First-principles data

Q: What does hybrid DFT (HSE06) give for MoNi5 (Cmmm) (at 2 GPa) (remark: without LO-TO splitting)?
A: The highest phonon wavenumber at q = 0 (without LO–TO splitting) is 279 cm^-1.

Task: estimate the DFT (PBEsol) result for MgSnTe2 (R-3m, no. 166) (at 0.5 GPa) (remark: without LO-TO splitting).
Answer: highest phonon wavenumber at q = 0 (without LO–TO splitting) 248 cm^-1

Q: What does PET-MAD-S 1.6+D3(BJ) (machine-learned potential) give for HfSn2GeO8 (Immm, no. 71) (remark: without LO-TO splitting)?
A: The highest phonon wavenumber at q = 0 (without LO–TO splitting) is 832 cm^-1.

Experimentally, unstrained ZnSe (zincblende, F-43m) has a highest zone-centre phonon of 207 cm⁻¹ (Raman scattering).
Q: What does DFT-LDA give for zinc-blende ZnSe (F-43m) (-1.5% uniaxial strain along [001]) (remark: without LO-TO splitting)?
A: The highest phonon wavenumber at q = 0 (without LO–TO splitting) is 221 cm^-1.

Task: estimate the MACE-MPA-0 (machine-learned potential) result for Y4MgAg (P4/mmm, no. 123) (remark: without LO-TO splitting).
Answer: highest phonon wavenumber at q = 0 (without LO–TO splitting) 194 cm^-1

Task: estimate the vdW-DF-cx result for Mg4IrCu (I422, no. 97) (at 5 GPa) (remark: without LO-TO splitting).
Answer: highest phonon wavenumber at q = 0 (without LO–TO splitting) 341 cm^-1

Task: estimate the DFT (r2SCAN) result for ordered CaS0.5Se0.5 (R3m, no. 160) (remark: without LO-TO splitting).
Answer: highest phonon wavenumber at q = 0 (without LO–TO splitting) 280 cm^-1

Task: estimate the DFT (PBEsol) result for SrLa2Se4 (Fd-3m, no. 227) (remark: without LO-TO splitting).
Answer: highest phonon wavenumber at q = 0 (without LO–TO splitting) 185 cm^-1

Q: What does hybrid DFT (HSE06) give for NiAs-type niobium(II) sulfide (P6_3/mmc, no. 194) (-2% uniaxial strain along [1-100]) (remark: without LO-TO splitting)?
A: The highest phonon wavenumber at q = 0 (without LO–TO splitting) is 400 cm^-1.

Task: estimate the rVV10 result for Ga3Al3TeSe2S3 (P31m, no. 157) (+1% biaxial strain in the (0001) plane) (remark: without LO-TO splitting).
Answer: highest phonon wavenumber at q = 0 (without LO–TO splitting) 390 cm^-1

Task: estimate the DFT (PBEsol) result for HfPt2Zn (P4/mmm, no. 123) (remark: without LO-TO splitting).
Answer: highest phonon wavenumber at q = 0 (without LO–TO splitting) 188 cm^-1

Task: estimate the DFT (r2SCAN) result for CaAl2O4 (calcium monoaluminate) (P2_1/m, no. 11) (+2.4% uniaxial strain along [100], other dimensions held) (remark: without LO-TO splitting).
Answer: highest phonon wavenumber at q = 0 (without LO–TO splitting) 746 cm^-1

In the lab, HgTe (zinc blende, F-43m) shows a highest zone-centre phonon of 116 cm⁻¹ (film, 1.5 K, resonant Raman scattering).
Q: What does DFT (PBEsol) give for HgTe (mercury(II) telluride) (F-43m, no. 216) (-1.2% biaxial strain in the (001) plane) (remark: without LO-TO splitting)?
A: The highest phonon wavenumber at q = 0 (without LO–TO splitting) is 113 cm^-1.

Q: What does optB88-vdW give for CaLa2Ir (R3m, no. 160) (at 6 GPa) (remark: without LO-TO splitting)?
A: The highest phonon wavenumber at q = 0 (without LO–TO splitting) is 167 cm^-1.

Task: estimate the MACE-MPA-0 (machine-learned potential) result for AlNb2Mo3 (Cmmm, no. 65) (remark: without LO-TO splitting).
Answer: highest phonon wavenumber at q = 0 (without LO–TO splitting) 267 cm^-1

Q: What does hybrid DFT (HSE06) give for LiFe2IO6 (R3, no. 146) (remark: without LO-TO splitting)?
A: The highest phonon wavenumber at q = 0 (without LO–TO splitting) is 714 cm^-1.

Task: estimate the DFT (r2SCAN) result for RbK4AuAs2 (R-3m) (remark: without LO-TO splitting).
Answer: highest phonon wavenumber at q = 0 (without LO–TO splitting) 192 cm^-1

Q: What does DFT (r2SCAN) give for RaN2 (C2/c) (remark: without LO-TO splitting)?
A: The highest phonon wavenumber at q = 0 (without LO–TO splitting) is 1594 cm^-1.

Q: What does PET-OMat-S (machine-learned potential) give for Hf2ZrGa3Al6 (Fmmm, no. 69) (remark: without LO-TO splitting)?
A: The highest phonon wavenumber at q = 0 (without LO–TO splitting) is 316 cm^-1.

Task: estimate the DFT (r2SCAN) result for Al3As2Sb (P31m, no. 157) (remark: without LO-TO splitting).
Answer: highest phonon wavenumber at q = 0 (without LO–TO splitting) 362 cm^-1

Task: estimate the PET-OMAD-S (machine-learned potential) result for ordered SrS0.25Se0.75 (P4/mmm, no. 123) (remark: without LO-TO splitting).
Answer: highest phonon wavenumber at q = 0 (without LO–TO splitting) 223 cm^-1

Q: What does DFT (PBEsol) give for IrPdCuGa (F-43m) (+2% biaxial strain in the (001) plane, other dimensions held) (remark: without LO-TO splitting)?
A: The highest phonon wavenumber at q = 0 (without LO–TO splitting) is 199 cm^-1.

Task: estimate the DFT (r2SCAN) result for KCdSbCl6 (P312) (-3% biaxial strain in the (0001) plane, other dimensions held) (remark: without LO-TO splitting).
Answer: highest phonon wavenumber at q = 0 (without LO–TO splitting) 259 cm^-1

Q: What does DFT (r2SCAN) give for CuAgB2S2Se2 (C2) (-1.6% biaxial strain in the (010) plane) (remark: without LO-TO splitting)?
A: The highest phonon wavenumber at q = 0 (without LO–TO splitting) is 641 cm^-1.

Q: What does DFT (PBEsol) give for SrRh2P2 (I4/mmm, no. 139) (remark: without LO-TO splitting)?
A: The highest phonon wavenumber at q = 0 (without LO–TO splitting) is 380 cm^-1.

Task: estimate the rev-vdW-DF2 result for W4Rh (I4/m, no. 87) (remark: without LO-TO splitting).
Answer: highest phonon wavenumber at q = 0 (without LO–TO splitting) 192 cm^-1

Q: What does hybrid DFT (HSE06) give for MgPbGeO4 (Pmc2_1, no. 26) (remark: without LO-TO splitting)?
A: The highest phonon wavenumber at q = 0 (without LO–TO splitting) is 592 cm^-1.

Q: What does HSE06+D3(BJ) give for HfZrSe2Te2 (P-3m1, no. 164) (remark: without LO-TO splitting)?
A: The highest phonon wavenumber at q = 0 (without LO–TO splitting) is 266 cm^-1.

Task: estimate the hybrid DFT (HSE06) result for CdPbF6 (R-3, no. 148) (on the lattice of MgPbF6) (remark: without LO-TO splitting).
Answer: highest phonon wavenumber at q = 0 (without LO–TO splitting) 574 cm^-1

Task: estimate the DFT (PBEsol) result for CsKAg2O4 (C2, no. 5) (-2% biaxial strain in the (001) plane) (remark: without LO-TO splitting).
Answer: highest phonon wavenumber at q = 0 (without LO–TO splitting) 589 cm^-1

Task: estimate the PET-OMat-S (machine-learned potential) result for Ti2NiAl3 (R-3m, no. 166) (remark: without LO-TO splitting).
Answer: highest phonon wavenumber at q = 0 (without LO–TO splitting) 521 cm^-1

Q: What does r²SCAN+D3(BJ) give for Te4As3PI4 (P3m1, no. 156) (+0.8% uniaxial strain along [1-100]) (remark: without LO-TO splitting)?
A: The highest phonon wavenumber at q = 0 (without LO–TO splitting) is 257 cm^-1.